We ran HSE06 hybrid DFT on TiMo₃Se₂Te₆ in No. 156 (cell parameters taken from ZrMo₃Se₂Te₆) and found that its calculated energy gap is 0.0 eV.

When MgSc₂HfO in No. 123 is calculated with MACE-MPA-0 (machine-learned potential), the C44 is 69.79 GPa, the Hill-averaged Poisson ratio is 0.268, the longitudinal acoustic velocity (polycrystalline average) is 5.531 km/s, the S-wave velocity of the polycrystalline material is 3.114 km/s and the Debye temperature from elastic constants is 390.9 K.

We ran HSE06+D3(BJ) on Ta₂PdS₆ in No. 12 (remark: doubtful) and found that its calculated energy gap is 0.2 eV. When Ta2PdS6 (C2/m) is measured, the band gap is 0.82 eV (nanostructure, 3 layers).

When AsSeO in No. 139 is calculated with mBEEF, the calculated energy gap is 0.0 eV.

We ran MACE-MPA-0 (machine-learned potential) on ScHf₃C₂Te₂ in No. 156 (remark: without LO-TO splitting) and found that its highest-frequency Γ mode without LO–TO splitting is 406 cm⁻¹.

When RbKC₂O₂ in No. 63 (+1.5% uniaxial strain parallel to [010]) is calculated with GGA-PBEsol, the elastic strain energy is 0.802 meV/atom and the stress along the uniaxial loading direction (positive for tension) is 1.144 GPa.

When C10H10Fe in P21/c is calculated with HSE06+D3, the average electron effective mass is 2.83 m_e.

We ran mBJ on SrTaAsO₆ in No. 149 and found that its calculated energy gap is 4.5 eV.